First-principles data

| Crystal | Space group | Method | Remark | Magnetization M [μB/atom] | experimental value |
|---|---|---|---|---|---|
| cesium carbonate | P2₁/c, No. 14 | r2SCAN+rVV10 | - | 0.0 | - |
| Ti₄Rh₃ | I4/mmm, No. 139 | r²SCAN | - | 0.0 | - |
| Co₅Al | P6̄2m, No. 189 | r²SCAN | - | 1.4 | - |
| aluminum oxyiodide | Pca2₁, No. 29 | r2SCAN+rVV10 | - | 0.0 | - |
| BaCuP | P6₃/mmc, No. 194 | HSE | - | 0.0 | - |
| Bi₃NbO₇ | C222₁, No. 20 | r2SCAN+rVV10 | - | 0.0 | - |
| AgVP₂Se₆ | P1, No. 1 | r2SCAN+rVV10 | - | 0.2 | AgVP2Se6 (C2): saturation moment per atom 0.15 μB (isothermal magnetization) |
| CuRhSnS₄ | Imma, No. 74 | HSE | - | 0.0 | - |
| Zr₆CuBi₂ | P6̄2m, No. 189 | r²SCAN | - | 0.0 | - |
| scheelite-type barium tungstate | - | HSE | - | 0.0 | - |
| Nb₅C₄ | I4/m, No. 87 | r²SCAN | - | 0.0 | - |
| dicalcium magnesium disilicate | P4̄2₁m, No. 113 | HSE | - | 0.0 | - |
| ordered In₀.₇₅Al₀.₂₅P | P4̄m2, No. 115 | r²SCAN | - | 0.0 | - |
| GdTa₃O₉ | Pnma, No. 62 | r²SCAN | the magnetic order is undecided | 0.0 | - |
| PrMn₂Ge₂ | I4/mmm, No. 139 | r²SCAN | 4f moments left out | 0.0 | saturation moment per atom 0.78 μB (ThCr2Si2 type, powder, 4.2 K, at 20 kOe, Faraday method) |
| NbCrSi | P6̄2m, No. 189 | r²SCAN | - | 0.7 | - |
| TaMo | Cmmm, No. 65 | r²SCAN | - | 0.0 | - |
| PbCd₂₃Be₆Se₃₀ | P1, No. 1 | HSEsol | - | 0.0 | - |
| In₄Se₃S₂ | P2₁/m, No. 11 | r2SCAN+rVV10 | - | 0.0 | - |
| CuMg₃O₄ | I4/mcm, No. 140 | r²SCAN | - | 0.0 | - |
| Li4GeO4 | Cmcm | r²SCAN | - | 0.0 | - |
| Gd2SiI2 | R-3m | r²SCAN | - | 0.0 | - |
| Pm₂InTe | Fm3̄m, No. 225 | r²SCAN | 4f moments left out; the magnetic order is undecided | 0.0 | - |
| V2C | Pbcn | DFT-LDA | - | 0.0 | - |
| Li₂TeCl₆ | P3̄1m, No. 162 | r2SCAN+D4 | - | 0.0 | - |
| MgTa₂N₄ | Cmcm, No. 63 | HSE | - | 0.0 | - |
| Nb5N6 | P63/mcm | GGA-PBEsol | - | 0.0 | - |
| YTiSbO₆ | Pna2₁, No. 33 | r²SCAN | - | 0.0 | - |
| Ba2Ru3O10 | C2/m | r²SCAN | - | 0.0 | - |
| CaZn₁₅Ge₁₆O₄₈ | R3, No. 146 | r2SCANh | - | 0.0 | - |
| ZrCu4Ag | F-43m | r²SCAN | - | 0.0 | - |
| Sc₁₅IrW₁₆N₄₈ | P1, No. 1 | r²SCAN | - | 0.0 | - |